Calculated properties

| crystal | space group | case | functional | result | experiment |
|---|---|---|---|---|---|
| Ti₄Nb₂N₇ | P3̄m1 | - | DFT-r2SCAN | E_f -1.5 eV per atom | - |
| Ta₂Ir₂AlSb | I4̄2d | - | DFT-PBEsol | G 83 GPa; Young modulus 219 GPa | - |
| Sc₆Al₂N | Fm3̄m | - | DFT-r2SCAN | G 54 GPa; Young modulus 134 GPa | - |
| Sc₄InN₅ | I4/m | (001) surface plane | DFT-r2SCAN | surface energy per unit area 1.3 J/m2 | - |
| Ca2NiAu | P-1 | - | DFT-r2SCAN | G 24 GPa; Young modulus 61 GPa | - |
| Ta₂Fe₃Ge₂ | R3m | - | TASK | theoretical Eg,dir^TASK − Eg,fund^TASK 0.13 eV | - |
| Cu₅Al₅SiO₁₂ | Pm | - | r2SCAN+U+rVV10 | bulk modulus K 135 GPa | - |
| CoNbO₄ | P2/c | - | DFT-r2SCAN | calculated density 5.99 g/cm³; signed distance to the hull of all other phases (positive above) 54 meV/atom; energy of cohesion 5.94 eV per atom | - |
| Hf₂TaWC₄ | P6₃/mmc | - | DFT-r2SCAN | calculated density 13.96 g/cm³; signed distance to the hull of all other phases (positive above) 32 meV/atom; energy of cohesion 8.14 eV per atom; DOS at EF 0.23 per eV per atom | - |
| VReSi₄ | P2₁/m | (101) surface plane | DFT-r2SCAN | WF 4.5 eV | - |
| MgCd₃Sb₈Si₂Br₁₆ | P3m1 | - | DFT-r2SCAN | clamped-ion permittivity ε∞ computed with the r2SCAN functional 5.40 | - |
| Pd₆Ge₂S | P6̄2m | (112̄1) surface plane | DFT-r2SCAN | r2SCAN energy change on adsorption of H₂ without dissociation -0.19 eV | - |
| Fe2Mo3O12 | Pbcn | - | DFT-r2SCAN | calculated density 3.51 g/cm³; signed distance to the hull of all other phases (positive above) -4 meV/atom; energy of cohesion 5.51 eV per atom | - |
| Zr₄SnB₂N₂ | P6̄m2 | - | DFT-PBEsol | cell volume per atom 13 Å³ per atom | - |
| Cs₂Cd₂O₃ | C2/m | - | DFT-r2SCAN | E_f -1.2 eV per atom | - |
| Zr₄Tc₇Ge₆ | Im3̄m | - | DFT-r2SCAN | theoretical electronic band gap 0.0 eV | - |
| rhombohedral Sb₂Te₃ | - | - | DFT-HSE06 | theoretical minimum direct band gap 0.48 eV; theoretical SOC-corrected band gap 0.00 eV | band gap = 0.2 eV (layered quintuple-layer structure, scanning tunneling spectroscopy) |
| Ca₆Mg₂As₂Te₅ | R3̄m | - | r2SCAN+rVV10 | net magnetization 0.0 Bohr magnetons per atom | - |
| CsBi6Hf15N12 | P-31m | - | DFT-PBEsol | net magnetization 0.0 Bohr magnetons per atom | - |
| NaSrLaWReO₈(AsO₄) | I4̄ | - | DFT-HSE06 | cell volume per atom 14 Å³ per atom | - |
| MgF₂ | P2/m | temperature: 800 | PET-MAD corrected by r2SCAN+rVV10, by heating in classical dynamics | Ts (first symmetry-changing transition of the MD-averaged structure, DFT-corrected ML potential) 725 K | - |
| Pd₅PbAs | P4/mmm | - | DFT-r2SCAN | E_f -0.4 eV per atom | - |
| Mn₃Fe₂Ge₂Si | Cm | - | DFT-r2SCAN | E_f -0.1 eV per atom | - |
| Cu3FeS4 | I-42m | neutral S vacancy | r2SCAN+rVV10 | total magnetic moment change ΔM upon vacancy formation 1.73 μB | - |